Formula & Symmetry & System & Method & Remark & Result & measured \\
\hline
Ba3Ca3Bi2SbH3 & R32 & at a pressure of 8 GPa & DFT-LDA & - & calculated minimum direct energy gap 0.267 eV & - \\
Sr6SeSTe4 & C2/m & - & GLLB-SC & - & calculated minimum direct energy gap 3.649 eV & - \\
BAl6P6As & R3m & - & B3LYP & - & calculated minimum direct energy gap 1.879 eV & - \\
pyrite-type cadmium peroxide & - & (110) plane strained biaxially by -3.6%, remaining dimensions unchanged & r²SCANh+SOC & - & calculated minimum direct energy gap 3.128 eV; elastic strain energy 31.68 meV/atom; mean in-plane stress σ_∥ (positive = tensile) -12.31 GPa & - \\
SrPbZn2O2S2 & P3m1 & - & HSE & - & calculated minimum direct energy gap 3.420 eV & - \\
Na2YBiTe3Se & Pm & +2% biaxial strain in the (010) plane, other dimensions held & HISS & - & calculated minimum direct energy gap 2.450 eV & - \\
La4Ti3O12 & R-3 & +2.4% biaxial strain in the (11-20) plane, other dimensions held & HSE & - & calculated minimum direct energy gap 4.560 eV & unstrained La4Ti3O12 (R-3): band gap 3.95 eV (powder, diffuse reflectance onset) \\
SrPdCl6 & R-3 & - & evGW0@PBEsol & - & calculated minimum direct energy gap 3.501 eV & - \\
Ga3BP3As & Amm2 & - & MGGAC & - & calculated minimum direct energy gap 1.728 eV & - \\
CsZnSb & P6_3/mmc & - & HSE & - & calculated minimum direct energy gap 1.163 eV; orientationally averaged effective hole mass (harmonic average) 0.139 m_0 & - \\
CdSb-type zinc monoarsenide & - & at a pressure of 8 GPa & HSE & doubtful & calculated minimum direct energy gap 1.725 eV & - \\
Rb2PdS2 & Immm & at the lattice parameters of K2PdS2 & HSE & - & calculated minimum direct energy gap 2.882 eV & - \\